With PBEsol, we obtain for CaMoO4 in P4/nbm, tetragonal a calculated smallest direct gap of 2.872 eV. As measured, CaMoO4 (I41/a) has a band gap of 3.87 eV (powder, optical band gap).
With MS-B86bl, we obtain for Ti2WPt in Fm-3m, cubic a mean Fermi velocity of 3.689 10⁵ m/s.